Experimentally, Fe (Im-3m) has a saturation moment per atom of 2.22 μB (magnetization). Within GGA-PBEsol, bcc iron is found to have a net spin moment of 2.10 μ_B/atom. In the lab, LaFeO3 (orthorhombic perovskite, Pnma) at ambient pressure shows a saturation moment per atom of 0.0088 μB (single crystal, in a saturating field, weak ferromagnetic moment of canted antiferromagnet). lanthanum ferrite (LaFeO3) [#221] (P = 1.5 GPa) was studied in GGA-PBEsol, where its net spin moment equals 0.53 μ_B/atom.